Simulation summary

| Formula | Symmetry | System | measured | Method | Result |
|---|---|---|---|---|---|
| TiWO5 | Amm2 | - | - | DFT (LDA) | density of states within about 0.2 eV of the Fermi level 0.089 states/eV per atom |
| In2PBr | - | sheet, biaxial in-plane strain ε = +2.4% | - | HSE06@PBE | electron affinity 5.38 eV |
| ordered Co2Hf0.5Zr0.5Si2 | C2/m, #12 | (100)-plane biaxial strain: +1.5%, cell clamped out of plane | - | DFT-PBEsol | density of states within about 0.2 eV of the Fermi level 0.591 states/eV per atom |
| Sr2SnHfO6 | P4/mmm | - | - | DFT-PBEsol | density 6.950 g/cm³; mean distance to the nearest neighbour 2.202 Å; lattice constant a 4.090 Å; lattice constant c 8.121 Å; mean distance from the Hf site to its 6 nearest neighbours 2.043 Å |
| TaVO5 | I4mm, #107 | under 6 GPa | TaVO5 (Pnma) at ambient pressure: volume 16.19 Å³/atom (diffraction) | DFT-r2SCAN | volume 16.4 Å³/atom |
| ordered Ge0.25Si0.75 | P3m1, #156 | -1.5% equibiaxial strain in (0001) | - | GW (G0W0 from PBE) | theoretical band gap 0.88 eV |
| BaSr2Sn3O9 | P4/mmm | - | - | DFT-PBE | volume 14.0 Å³/atom |
| ordered Ca0.5Ba0.5TiO3 | P4/mmm, #123 | - | - | PBEsol+U | theoretical smallest direct gap 2.341 eV |
| NaCuAlS3 | Imm2, #44 | - | - | DFT-PBE | volume 18.2 Å³/atom |
| cubic InN | - | - | InN (P63mc): volume 15.39 Å³/atom (diffraction) | DFT-r2SCAN | volume 15.7 Å³/atom |
| β-quartz GeO2 | P6222, #180 | - | GeO2 (rutile, P42/mnm): optical gap 5.35 eV (direct-allowed transition) | HSE06@PBE | theoretical band gap 5.19 eV |
| InAlAsSb | Pmm2 | - | - | PBE+D4 | shear modulus (Hill average) 27.39 GPa; Young's modulus (Hill average) 70.28 GPa |
| Zr4In2BO | P-3m1, #164 | under 6 GPa | - | DFT-PBEsol | lattice constant a 3.337 Å; lattice constant c 14.37 Å; density 7.443 g/cm³; mean distance to the nearest neighbour 2.468 Å; shortest distance from In to its first shell of neighbours 3.030 Å; longest distance from In to its first shell of neighbours 3.337 Å |
| ZnMn3O7 | R-3, #148 | - | - | PBE+U | largest spin moment on one atom 3.180 μB |
| CsTlAs2F12 | P-1, #2 | -2.4% equibiaxial strain in (001) | - | HSE06@PBE | theoretical band gap 6.06 eV |
| Sn2SiC | P-6m2, #187 | - | - | r²SCAN+rVV10 | density 4.584 g/cm³; mean distance to the nearest neighbour 2.324 Å; lattice constant a 4.024 Å; lattice constant c 7.168 Å; mean distance from the Sn site to its 3 nearest neighbours 2.324 Å |